Simulation summary

YGa$_2$, (11-20) film, around 13 angstroms thick, outermost gallium swapped out for lithium; r²SCAN; E$_{vac}$ − E$_F$: 3.7 eV
ZnO (F-43m), (110) surface, 9.7 Å film; r²SCAN; electron affinity χ: 4.6 eV [expt.: ZnO (P63mc): electron affinity 4.2 eV (approximate)]
MoWSe6 (P4cc); PBE+D3(BJ) (remark: doubtful: the gap is so narrow that the bands may be inverted); hole effective mass (harmonic mean over directions): 0.534 m₀
GeSb$_2$Se$_2$Te$_2$ (R3m); LDA (remark: doubtful: it includes the strain energy of another functional's geometry); enthalpy of formation: -0.1 eV per atom
InGaSSe (R3m); MACE-MPA-0+D3(BJ) (machine-learned potential); V/N: 26 Å3/atom
tetragonal tungstic oxide (P4/nmm); PBE; cell length a: 5.366 Å; c-axis lattice parameter: 3.984 Å [expt.: a = 5.25, c = 3.915 Å (tetragonal, above 700 °C)]
Pt$_2$Pd$_4$GeSi$_2$ (Amm2), substitutional nickel impurity at the platinum site (4-fold site), 1 of 8 replaced; PBE; average DOS within approximately ±0.4 eV of the Fermi level: 0.225 states/eV per atom
CdZnSe$_2$ (Pmc2$_1$), (010) facet, 14.4-Å-thick slab; r²SCAN; mean NN distance: 2.498 Å; film thickness measured between the outermost atomic centers: 12.39 Å; minimum interatomic distance: 2.462 Å
Co4Pd3 (C2/m); PBEsol; largest local spin magnetic moment μ$_{spin}$: 1.851 μB
Mg$_4$GeSnO$_8$ (P3m1), substitutional zinc impurity at the magnesium site (site 2 of 2), 1 of 8 replaced; PBE; substitution energy E$_{sub}$: 3.0 eV
ReAl$_6$ (Cmcm), substitutional gallium impurity at the aluminum site (site 2 of 3), 1 of 24 replaced; r²SCAN (remark: doubtful: it includes the strain energy of another functional's geometry); substitution energy E$_{sub}$: 0.1 eV
Bi$_2$Se (P$\bar{3}$m1); PBEsol; V/N: 30 Å3/atom
lutetium(III) selenide (Immm), (010) facet, 5.5-Å-thick slab; PBE0@PBE; calculated band gap: 3.6 eV
HfSnGeSi$_3$N$_8$ (Pm); PBEsol; mixing enthalpy with respect to Pm Sn$_2$GeSi$_3$N$_8$ and Pm Hf$_2$GeSi$_3$N$_8$: -0.398 meV/atom
PtNiAl$_2$ (I4/mmm), (100) facet, 6.2-Å-thick slab; PBEsol; E$_{vac}$ − E$_F$: 4.9 eV
Ba$_2$ZnMoO$_6$ (Fm$\bar{3}$m); r²SCAN; cell length a: 8.117 Å [expt.: a = 8.103 Å]
palladium(II) selenide (P6$_3$/mmc), (11$\bar{2}$0) facet, 7.6-Å-thick slab; PET-MAD-S 1.6 (machine-learned potential); surface energy σ: 0.5 J/m²
TlBi$_2$ (P6/mmm), substitutional silver impurity at the thallium site, 1 of 12 replaced; SCAN (remark: doubtful); average DOS within approximately ±0.4 eV of the Fermi level: 0.385 states/eV per atom
Sr4HfZr3O12 (P4/m); PBEsol; V/N: 14 Å3/atom
HfZrCN (P4/mmm), (110) facet, 6.9-Å-thick slab; PET-MAD-S 1.6 (machine-learned potential); surface energy σ: 1.7 J/m²
Hg$_2$AsI (R3m), (11$\bar{2}$0) facet, 6.7-Å-thick slab; LDA; mean NN distance: 2.564 Å; film thickness measured between the outermost atomic centers: 5.004 Å; minimum interatomic distance: 2.473 Å
lithium hydroxide, neutral vacant oxygen site in a sheet, simulation box of 24 atoms; HSE06@PBE (remark: doubtful); ionization potential (IP): 5.9 eV
NbMoS$_4$ (P$\bar{6}$m2), substitutional antimony impurity at the sulfur site (next to 3 Nb), doped with 6.25% antimony; rVV10 (remark: doubtful: the average over energy may be far from the value at the Fermi level itself, and can even change the other way); average DOS within approximately ±0.4 eV of the Fermi level: 0.365 states/eV per atom
ZnBi$_2$O$_6$ (P4$_2$/mnm), (001) facet, 9.9-Å-thick slab; PBE; E$_{vac}$ − E$_F$: 6.8 eV